Computed values

PBE predicts that RuTe2 in Pa-3 has a unit-cell parameter a of 6.464 Å, a calculated density of 8.760 g/cm³ and a ⟨dNN⟩ of 2.675 Å. Experiment gives it a = 6.36 Å (C2 (pyrite type)) and a density of 9.066 g/cm³ (pyrite).
PBE predicts that MnNi4 in I4/mmm has a unit-cell parameter a of 2.550 Å, a c-axis lattice parameter of 17.48 Å, a calculated density of 8.470 g/cm³ and a ⟨dNN⟩ of 2.497 Å.
PBEsol predicts that tetragonal NiPt2Co2Fe5 in P4/mmm, No. 123 (+1% uniaxial strain along [110]) has a unit-cell parameter a of 2.674 Å, a c-axis lattice parameter of 16.74 Å, a calculated density of 11.74 g/cm³, a ⟨dNN⟩ of 2.475 Å, a min. Ni–1NN distance of 2.479 Å and a maximum first-shell Ni–neighbour separation r_max of 2.674 Å.
PBE gives HfFeSi in Pnma a unit-cell parameter a of 6.351 Å, a unit-cell parameter b of 3.981 Å and a c-axis lattice parameter of 6.901 Å. In the lab, HfFeSi (Pnma) shows a = 6.325 Å (Guinier powder X-ray diffraction, on the paper's own axes).
PBEsol predicts that hexagonal AlInZr4N2 in P-6m2, No. 187 (+2% biaxial strain in the (0001) plane) has a unit-cell parameter a of 3.311 Å, a c-axis lattice parameter of 14.32 Å, a calculated density of 6.532 g/cm³, a ⟨dNN⟩ of 2.459 Å, a min. Al–1NN distance of 2.970 Å and a maximum first-shell Al–neighbour separation r_max of 3.311 Å.
PBEsol predicts that trigonal InAgNi in P3m1, No. 156 has a unit-cell parameter a of 4.430 Å, a c-axis lattice parameter of 5.524 Å, a calculated density of 9.953 g/cm³, a ⟨dNN⟩ of 2.673 Å, a min. Ni–1NN distance of 2.659 Å and a maximum first-shell Ni–neighbour separation r_max of 3.230 Å.
PBEsol gives triclinic SnGe2SiO8 in P-1, No. 2 (-1% biaxial strain in the (001) plane) a unit-cell parameter a of 4.430 Å, a unit-cell parameter b of 5.249 Å, a c-axis lattice parameter of 5.324 Å, a calculated density of 6.102 g/cm³, a ⟨dNN⟩ of 1.837 Å and a min. O–1NN distance of 1.778 Å.
PBEsol gives trigonal LiCAF in P-31c, No. 163 (+1.5% biaxial strain in the (0001) plane) a unit-cell parameter a of 5.079 Å, a c-axis lattice parameter of 9.492 Å, a calculated density of 2.945 g/cm³, a ⟨dNN⟩ of 1.895 Å, a min. Li–1NN distance of 2.031 Å and a maximum first-shell Li–neighbour separation r_max of 2.031 Å. In the lab, unstrained LiCaAlF6 (colquiriite, P-31c) shows a = 5.02, c = 9.67 Å. In the lab, unstrained LiCaAlF6 (trigonal, P-31c) shows a density of 2.99 g/cm³ (300 K).
PBE+D3(BJ) gives monoclinic MoW3S4Se4 in Pm, No. 6 (+0.75% uniaxial strain along [010]) a unit-cell parameter a of 5.555 Å, a unit-cell parameter b of 3.240 Å, a c-axis lattice parameter of 12.48 Å, a calculated density of 8.070 g/cm³, a ⟨dNN⟩ of 2.446 Å and a min. Se–1NN distance of 2.521 Å.
PBEsol predicts that cubic magnesium thioaluminate in Fd-3m, No. 227 has a unit-cell parameter a of 10.16 Å, a calculated density of 2.614 g/cm³, a ⟨dNN⟩ of 2.415 Å, a min. Al–1NN distance of 2.425 Å and a maximum first-shell Al–neighbour separation r_max of 2.425 Å.
PBE predicts that monoclinic VTaO5 in C2/m, No. 12 has a unit-cell parameter a of 7.662 Å, a unit-cell parameter b of 7.402 Å, a c-axis lattice parameter of 6.691 Å, a calculated density of 5.604 g/cm³, a ⟨dNN⟩ of 1.808 Å and a lattice angle β of the conventional cell of 103.1 °.
r2SCAN gives monoclinic SnCd2Li4GeS8 in Pm, No. 6 (at 0.5 GPa) a unit-cell parameter a of 6.443 Å, a unit-cell parameter b of 7.865 Å, a c-axis lattice parameter of 6.886 Å, a calculated density of 3.333 g/cm³ and a ⟨dNN⟩ of 2.357 Å.
rev-vdW-DF2 gives hexagonal boron nitride (at 0.5 GPa) a unit-cell parameter a of 2.509 Å, a c-axis lattice parameter of 6.464 Å, a calculated density of 2.339 g/cm³, a ⟨dNN⟩ of 1.448 Å, a min. N–1NN distance of 1.448 Å and a maximum first-shell N–neighbour separation r_max of 1.448 Å. When BN (hexagonal, P63/mmc) at ambient pressure is measured, a = 2.502, c = 6.617 Å and the density is 2.25 g/cm³ (theoretical).
r2SCAN gives an atomically thin sheet of MoWS3Se (+0.8% uniaxial strain in its plane, at right angles to a shortest lattice vector) a unit-cell parameter a of 3.213 Å, a unit-cell parameter b of 5.612 Å, a ⟨dNN⟩ of 2.426 Å, an out-of-plane distance between the outermost atoms of 3.256 Å, a min. Mo–1NN distance of 2.406 Å and a maximum first-shell Mo–neighbour separation r_max of 2.543 Å.
r2SCAN gives monoclinic NbTaTiC3 in Pm, No. 6 a unit-cell parameter a of 5.428 Å, a unit-cell parameter b of 3.135 Å, a c-axis lattice parameter of 7.673 Å, a calculated density of 9.100 g/cm³, a ⟨dNN⟩ of 2.193 Å and a lattice angle β of the conventional cell of 90.12 °.
PBEsol predicts that orthorhombic Mo2W3Si10 in Fmmm, No. 69 has a unit-cell parameter a of 4.525 Å, a unit-cell parameter b of 7.820 Å, a c-axis lattice parameter of 22.62 Å, a calculated density of 8.497 g/cm³, a ⟨dNN⟩ of 2.590 Å and a min. Mo–1NN distance of 2.596 Å.